DFT results

crystal & symmetry & functional & remark & result & experimental value \\
\hline
triclinic sodium disulfate & P1, triclinic & DFT-PBEsol & - & average volume per atom 15 Å3/atom & Na2S2O7 (P-1): volume = 12.47 Å³/atom (diffraction) \\
orthorhombic copper tantalum sulfide CuTaS$_{2}$ & Pnma, orthorhombic & DFT-HSE06 & - & calculated energy gap 0.2 eV & - \\
tetragonal B1 Cs1 Na2 P2 & I4/mmm, tetragonal & G₀W₀@r²SCAN, before the exciton & - & calculated QP gap E$_{g}$ (G₀W₀, no e–h interaction) 3.57 eV & - \\
hexagonal Cl2 H1 K1 & P6$_{3}$/mmc, hexagonal & rev-vdW-DF2 & - & magnetic moment per atom 0.0 Bohr magnetons per atom & - \\
Li4Ni3FeO8 & C2/m & DFT-r2SCAN & - & average volume per atom 8 Å3/atom & - \\
tetragonal dysprosium titanium germanide DyTiGe & P4/nmm, tetragonal & DFT-PBE & 4f moments left out & magnetic moment per atom 0.1 Bohr magnetons per atom & - \\
V(OH)2 & P-3m1 & DFT-r2SCAN & - & average volume per atom 8 Å3/atom & - \\
Li2SnSe3 & Imm2 & r²SCAN+rVV10 & - & ρ$_{calc}$ 4.07 g cm⁻³; decomposition energy (negative if stable) 7 meV per atom; cohesive energy E$_{c}$ 3.41 eV atom⁻¹ & Li2SnSe3 (monoclinic): density = 4.078 g/cm³ (single crystal, calculated from X-ray cell) \\
IrF4 & Fdd2 & DFT-r2SCAN & - & ρ$_{calc}$ 6.95 g cm⁻³; decomposition energy (negative if stable) 0 meV per atom; cohesive energy E$_{c}$ 3.71 eV atom⁻¹ & - \\
GaCrO3 & P21/m & r²SCAN+U & - & calculated energy gap 2.5 eV & - \\
orthorhombic manganese tin fluoride MnSnF$_{4}$ & Fdd2, orthorhombic & r²SCAN+U+rVV10 & - & ρ$_{calc}$ 4.94 g cm⁻³; decomposition energy (negative if stable) 41 meV per atom & - \\
orthorhombic potassium sodium osmium oxide KNaOs$_{2}$O$_{6}$ & Imma, orthorhombic & DFT-r2SCAN & - & ΔE$_{f}$ -1.4 eV atom⁻¹ & - \\
monoclinic aluminium phosphate & P2$_{1}$, monoclinic & DFT-r2SCAN & - & ΔE$_{f}$ -2.9 eV atom⁻¹ & AlPO4 (phase not stated): formation enthalpy = -1733.8 kJ/mol (single crystal, 298 K) \\
tetragonal calcium bismuth fluoride Ca$_{2}$BiF$_{7}$ & I4/mmm, tetragonal & PBEsol, harmonic & - & lowest Γ-point optical phonon frequency (PBEsol, negative if imaginary) -140 cm⁻¹; PBEsol maximum zone-center phonon frequency without the nonanalytic term 429 cm⁻¹; minimum phonon wavenumber over wave vectors that double the unit cell (DFT-PBEsol, negative when imaginary) -145 cm⁻¹; GGA-PBEsol frequency of the leading phonon instability (negative, 0 if absent) -145 cm⁻¹; highest phonon frequency calculated with PBEsol 462 cm⁻¹ & - \\
RbNaIrO4 & P-1 & DFT-r2SCAN & - & magnetic moment per atom 0.0 Bohr magnetons per atom & - \\
tetragonal OsSrKO4 & P4/nmm & DFT-r2SCAN & - & maximum local moment m$_{max}$ 1.05 μ_B; μ_0M_s 0.00 T; ferromagnetic stabilization energy relative to the lowest competing magnetic order -165 meV per magnetic atom & - \\